Calculated properties

PbSiC2 (#115) by PET-OMAD-S (machine-learned potential) => E_f 0.76 eV atom⁻¹
TaPtNi2Si4 (Pm) by DFT (LDA) (remark: doubtful: it includes the strain energy of another functional's geometry) => E_f -0.41 eV atom⁻¹
Ti3MoSi3Ge (#6) by r2SCAN+rVV10 (remark: doubtful: it includes the strain energy of another functional's geometry) => E_f -0.42 eV atom⁻¹
TiGeO4 (Cmmm) by DFT-r2SCAN => E_f -2.59 eV atom⁻¹
W2ReO9 (#65) by DFT-PBEsol => E_f -2.00 eV atom⁻¹
AlBSb2 (Pmma) by rev-vdW-DF2 => E_f 0.71 eV atom⁻¹
Co4AlGe3 (R3) by DFT-r2SCAN (remark: doubtful: it includes the strain energy of another functional's geometry) => E_f -0.18 eV atom⁻¹
Zn2SSe (R3m) by DFT-PBE (remark: doubtful: it includes the strain energy of another functional's geometry) => E_f -0.75 eV atom⁻¹
TaMoS4 (P-6m2) by DFT (LDA) (remark: doubtful: it includes the strain energy of another functional's geometry) => E_f -1.14 eV atom⁻¹
VPtSi (#189) by vdW-DF-C09 (remark: not the ground state; doubtful: it includes the strain energy of another functional's geometry) => E_f -0.59 eV atom⁻¹
Re2SeTe3 (P3m1) by rev-vdW-DF2 => E_f 0.16 eV atom⁻¹
ScGaN2 (#156) by DFT-PBE => E_f -1.02 eV atom⁻¹
Al4Te2SeS (P3m1) by PET-MAD-S 1.6 (machine-learned potential) (remark: doubtful: it includes the strain energy of another functional's geometry) => E_f -0.64 eV atom⁻¹
EuPtIn (#62) by PBE+U => E_f -0.80 eV atom⁻¹
ScHg2Se3F (#187) by DFT-PBEsol => E_f -1.06 eV atom⁻¹
GeHf2O6 (#5) by MACE-MPA-0 (machine-learned potential) => E_f -2.90 eV atom⁻¹
WGa2 (P63/mmc) by DFT-PBEsol => E_f 0.57 eV atom⁻¹
TiSb (titanium monoantimonide) (#225) by SCAN (remark: doubtful: it includes the strain energy of another functional's geometry) => E_f -0.35 eV atom⁻¹; vs lab value: TiSb (P63/mmc): formation enthalpy -127 kJ/mol, or -0.656 eV per atom (give or take 0.025, at 298 K, by direct synthesis calorimetry)
AlBP2 (#12) by PET-OMAD-S (machine-learned potential) (remark: doubtful: it includes the strain energy of another functional's geometry) => E_f -0.21 eV atom⁻¹
W6CoCu (#200) by MS2 (remark: doubtful) => E_f 0.19 eV atom⁻¹
Sr2InNbO6 (#123) by DFT (LDA) (remark: doubtful: it includes the strain energy of another functional's geometry) => E_f -2.96 eV atom⁻¹
RbMgLaMoO6 (#216) by DFT-PBE => E_f -2.46 eV atom⁻¹
NiTe (nickel monotelluride) (#194) by DFT-PBE (remark: doubtful: it includes the strain energy of another functional's geometry) => E_f -0.12 eV atom⁻¹; vs lab value: NiTe (NiAs type, P63/mmc): formation enthalpy -37.6 kJ/mol (298 K)
Ga4Al4P3As5 (Pm) by MACE-MPA-0 (machine-learned potential) => E_f -0.46 eV atom⁻¹
In3As2Sb (I-4m2) by DFT-PBEsol => E_f -0.13 eV atom⁻¹
Mo4S3Te5 (#6) by rev-vdW-DF2 => E_f -0.44 eV atom⁻¹
Zn5STe4 (#160) by DFT-PBEsol => E_f -0.44 eV atom⁻¹
Zr10Sn7 (#162) by BLYP (remark: doubtful: it includes the strain energy of another functional's geometry) => E_f -0.35 eV atom⁻¹
Mn3Sn (P63/mmc), spins ferromagnetic by DFT-PBE (remark: doubtful: it includes the strain energy of another functional's geometry) => E_f 0.14 eV atom⁻¹
W4S5Se3 (#8), Cm configuration, 35% heteroatomic pairs by PET-MAD-S 1.6+D3(BJ) (machine-learned potential) => E_f -0.86 eV atom⁻¹
HgZnSe2 (#164) by PET-OMat-S (machine-learned potential) (remark: doubtful: it includes the strain energy of another functional's geometry) => E_f -0.30 eV atom⁻¹
Mg3ZnS2Se2 (I4/mmm) by LAK (remark: doubtful: it includes the strain energy of another functional's geometry) => E_f -1.24 eV atom⁻¹